defect chalcopyrite Al$_2$CdSe$_4$ (space group #82) by DFT-HSE06 -> theoretical band gap 3.13 eV; vs experiment: band gap 3.08 eV (13 K, optical energy gap)
SbTe$_2$Y$_3$ (space group #164) by r2SCAN+rVV10 -> theoretical band gap 0.00 eV
Ba3OS2 (space group P-3m1) by DFT-HSE06 -> theoretical band gap 3.06 eV
Tl3AlCl6 (thallium aluminum chloride) (space group Cmc21) by DFT-HSE06 -> theoretical band gap 4.35 eV
RbCuF4 (space group P21/c) by DFT-HSE06 -> theoretical band gap 3.08 eV
(H3O)(HF)3F (space group P-1) by DFT-HSE06 -> theoretical band gap 9.81 eV
CoCuO$_7$P$_2$ (space group #1) by DFT-HSE06 -> theoretical band gap 3.14 eV
Bi$_2$Fe (space group #140) by DFT-r2SCAN -> theoretical band gap 0.00 eV